DFT results

[LAK] rock-salt InN (Fm-3m), on the lattice of HfN: calculated band-gap energy = 1.36 eV; vs experimental value: InN (phase not stated): band gap 0.7 eV (298 K, low doping, approximate)
[GFN1-xTB (tight binding)] wurtzite indium monoarsenide (P6_3mc), (11-20) biaxial strain, ε = -2.4% (remark: without LO-TO splitting): highest-frequency Γ mode without LO–TO splitting = 244 cm^-1; vs experimental value: InAs (P63mc): highest zone-centre phonon 217.2 cm⁻¹ (nanostructure, 78 K, Raman scattering)
[PBEsol] L12 PdNi3: formation energy = 0.03 eV/atom
[PBE] W3MoSi8 (C2/m): average of the 10 shortest interatomic distances from the Mo site = 2.625 angstrom
[PBEsol] MoTaN2 (P-6m2): formation energy = -0.90 eV/atom
[PBEsol] zirconium(IV) silicate (C2/m): D_calc = 4.190 g/cm3, average distance from each atom to its closest neighbor = 1.753 angstrom, unit cell dimension a = 12.23 angstrom, lattice constant b = 3.726 angstrom, unit-cell parameter c = 6.928 angstrom, β angle of the conventional unit cell = 113.0 °; vs experimental value: ZrSiO4 (zircon (high), I41/amd): density 4.68 g/cm³
[revPBE] PbSnSi2O8 (Pmmm) (remark: doubtful: it includes the strain energy of another functional's geometry): formation energy = -1.37 eV/atom
[rev-vdW-DF2] fcc titanium: DOS near EF (about ±0.2 eV) = 1.684 states/eV per atom, mean magnitude of the group velocity on the Fermi surface = 3.518 10⁵ m/s, direction-averaged Drude plasma frequency = 5.994 eV, bulk resistivity × MFP, directional mean = 5.261 10⁻¹⁶ Ω m²; vs experimental value: Ti (P63/mmc): plasma energy 2.52 eV (Drude fit by eye to infrared optical constants)